Computed values

1. Li3Ni3AgO8 (R-3m), +3% biaxial strain in the (0001) plane: PBE (remark: doubtful: the average over energy may be far from the value at the Fermi level itself, and can even change the other way) density of states within about 0.4 eV of the Fermi level 0.489 states/eV per atom
2. InGa4YN6 (P3m1), -1.5% (0001) biaxial strain: PBEsol0 theoretical smallest direct gap 2.522 eV
3. YZn (R-3m): r2SCAN volume 25.1 Å³/atom; vs lab value: YZn (Pm-3m): volume 22.90 Å³/atom (diffraction)
4. C54-TiSi2, uniaxially strained by -0.75% along [100]: PBE volume 14.1 Å³/atom; vs lab value: unstrained TiSi2 (Fddd): volume 14.14 Å³/atom (diffraction)
5. zeta-Nb2O5, uniaxially strained by +2% along [010]: CHGNet 0.3.0 (machine-learned potential) energy relative to the unstrained cell 1.555 meV/atom, uniaxial stress, positive in tension 1.862 GPa
6. SnGeSi2O8 (Imm2), +1.5% uniaxial strain along [010], other dimensions held: optB88-vdW mean electron effective mass 0.27 m_e
7. KYBiTaO6 (P4mm): LDA mean electron effective mass 0.43 m_e
8. ZrMo2ReS8 (P3m1): LDA (remark: doubtful) density of states within about 0.4 eV of the Fermi level 0.289 states/eV per atom